Calculated properties

When CaAl2O4 (space group C2221) is calculated with AFQMC on the volume (with the RPA's size correction), the V0 (AFQMC) is 13.11 Å^3/atom, the AFQMC volume correction is 1.2 % and the B0 (AFQMC) is 88.5 GPa. In experiments on CaAl2O4 (P21/c), the volume is 12.73 Å³/atom (diffraction).
We ran AFQMC on the volume (with the RPA's size correction) on chalcopyrite copper aluminum sulfide (space group I-42d, #122) and found that its V0 (AFQMC) is 18.49 Å^3/atom, its AFQMC volume correction is 0.7 % and its B0 (AFQMC) is 84 GPa. Experimentally, CuAlS2 (I-42d) has a volume of 18.57 Å³/atom (diffraction) and a bulk modulus of 94 GPa (chalcopyrite).
We ran AFQMC on the volume (with the RPA's size correction) on GaAl2N3 (space group Cmc2_1, #36) and found that its V0 (AFQMC) is 10.82 Å^3/atom, its AFQMC volume correction is 0.9 % and its B0 (AFQMC) is 203.7 GPa.
We ran AFQMC on the volume (with the RPA's size correction) on Ag2HgSiSe4 (space group I-42m, #121) and found that its V0 (AFQMC) is 25.23 Å^3/atom, its AFQMC volume correction is -2.5 % and its B0 (AFQMC) is 62 GPa.
We ran AFQMC on the volume (with the RPA's size correction) on BaAg2SiS4 (space group I222, #23) and found that its V0 (AFQMC) is 22.69 Å^3/atom and its AFQMC volume correction is -2.1 %.
When BaAg2O2 (space group P-3m1, #164) is calculated with AFQMC on the volume (with the RPA's size correction), the V0 (AFQMC) is 17.33 Å^3/atom, the AFQMC volume correction is 0.4 % and the B0 (AFQMC) is 81.3 GPa.
When CaB2C4 (space group Amm2, #38) is calculated with AFQMC on the volume (with the RPA's size correction), the V0 (AFQMC) is 11.41 Å^3/atom, the AFQMC volume correction is 0.7 % and the B0 (AFQMC) is 112.6 GPa.
We ran AFQMC on the volume (with the RPA's size correction) on MgHgCd2S4 (space group I-42m, #121) and found that its V0 (AFQMC) is 24.33 Å^3/atom, its AFQMC volume correction is -0.6 % and its B0 (AFQMC) is 64 GPa.
We ran AFQMC on the volume (with the RPA's size correction) on ZnBeSi2N4 (space group Pc, #7) and found that its V0 (AFQMC) is 9.35 Å^3/atom, its AFQMC volume correction is 0.5 % and its B0 (AFQMC) is 213 GPa.
When Ca2(O2)F2 (space group P-3m1, #164) is calculated with AFQMC on the volume (with the RPA's size correction), the V0 (AFQMC) is 13.83 Å^3/atom, the AFQMC volume correction is 2.5 % and the B0 (AFQMC) is 83.5 GPa.
We ran AFQMC on the volume (with the RPA's size correction) on chalcopyrite silver gallium ditelluride and found that its V0 (AFQMC) is 30.12 Å^3/atom, its AFQMC volume correction is -2.0 % and its B0 (AFQMC) is 49 GPa. Experimentally, AgGaTe2 (I-42d) has a volume of 29.51 Å³/atom (diffraction) and a bulk modulus of 35.7 GPa (chalcopyrite).
We ran AFQMC on the volume (with the RPA's size correction) on Ba3In2O5Cl2 (space group I4/mmm, #139) and found that its V0 (AFQMC) is 18.64 Å^3/atom and its AFQMC volume correction is -1.6 %. In experiments on it, the volume is 18.64 Å³/atom (diffraction).